[SOGGA11] Hf3S4Se2 (P3m1) (remark: doubtful: it includes the strain energy of another functional's geometry): E_f = -1.54 eV/atom
[HISS] monoclinic BiAl2AsTe4 (P2/m): calculated band gap Eg = 0.00 eV
[DFT-r2SCAN] NiAs-type MgSe (P63/mmc) (remark: without LO-TO splitting): highest optical phonon frequency at Γ = 374 cm-1
[r2SCAN+rVV10] CoAsO4 (C2/m): electron effective mass = 1.11 mₑ
[DFT-PBEsol] orthorhombic B2NP (Pmn2_1), -1.5% uniaxial strain along [010] (remark: without LO-TO splitting): highest optical phonon frequency at Γ = 1022 cm-1
[rVV10] monoclinic Ni3Ca2SrSi6 (C2/m) (remark: doubtful: it includes the strain energy of another functional's geometry): E_f = -0.49 eV/atom
[DFT (LDA)] tetragonal SnIn2S (I-42d), +1.5% biaxial strain in the (001) plane, other dimensions held: strain-induced change in total energy = 3.600 meV per atom, half-trace of the in-plane stress tensor (compression negative) = 1.387 GPa
[r2SCAN+rVV10] hexagonal VMoSe4 (P-6m2), on the lattice of MoVS4: ⟨dNN⟩ = 2.463 angstrom, average Se-site bond length (3 nearest neighbors) = 2.463 angstrom
[DFT-PBEsol] Y4PSb3 (Cmmm): volume per atom = 26.9 A^3/atom
[BEEF-vdW] orthorhombic Pt3Ru (Pmmm): E_f = 0.03 eV/atom
[M05] rhombohedral Zn2Mg2S3Te (R3m), +1.5% biaxial strain in the (0001) plane: calculated lowest direct band-gap energy E_dir = 2.244 eV
[MS-PBEl] TaAl2 (P6222), at 10 GPa: volume per atom = 15.6 A^3/atom
[evGW0@r2SCAN] monoclinic BiTeBr (P2_1/m): calculated band gap Eg = 2.13 eV; vs measured: BiTeBr (polar trigonal layered, P3m1): band gap = 0.6 eV (optical spectroscopy)
[DFT-PBEsol] rhombohedral Co3Mn (R-3m) (remark: doubtful; without LO-TO splitting): highest optical phonon frequency at Γ = 269 cm-1
[DFT-r2SCAN] LaCuSn (F-43m): bulk modulus B0 = 70 GPa
[AM05] cubic AuSr2P (Fm-3m): calculated lowest direct band-gap energy E_dir = 0.905 eV
[HSE03] tetragonal Nb3Ta2Zr (P4/mmm): calculated band gap Eg = 0.00 eV
[DFT-PBEsol] tetragonal MgSr2Ba (P4mm), on the lattice of BaSr2Zn: electron-phonon resistivity at 300 K = 63.3 micro-ohm cm
[DFT-HSE06] trigonal Mg2SrP2 (P-3m1): volume per atom = 23.1 A^3/atom
[DFT-PBEsol] ScBSe3 (R-3c): elastic stiffness constant C13 = 45.64 GPa, elastic stiffness constant C33 = 69.37 GPa, elastic stiffness constant C44 = 30.55 GPa, ν_VRH = 0.308, longitudinal sound velocity vl (polycrystalline) = 4.792 km/s, transverse elastic wave velocity in the polycrystal = 2.525 km/s
[DFT-HSE06] BaCa3Se4 (P63/mmc): calculated lowest direct band-gap energy E_dir = 3.531 eV
[DFT-r2SCAN] rhombohedral ZrNbCN (R3m): ρph(300 K) in the ab plane = 28.34 micro-ohm cm, phonon resistivity ρph parallel to c at T = 300 K = 45.34 micro-ohm cm, EPC constant λ = 0.940, conduction-electron mean free path at 300 K = 3.081 nm
[DFT-r2SCAN] triclinic V2Mg2O7, -2% biaxial strain in the (010) plane (remark: without LO-TO splitting): highest optical phonon frequency at Γ = 1053 cm-1
[DFT-r2SCAN] cubic PtHfBa2O6 (Fm-3m): ν_VRH = 0.262, longitudinal sound velocity vl (polycrystalline) = 5.919 km/s, transverse elastic wave velocity in the polycrystal = 3.363 km/s, Debye temperature from elastic constants = 465.3 K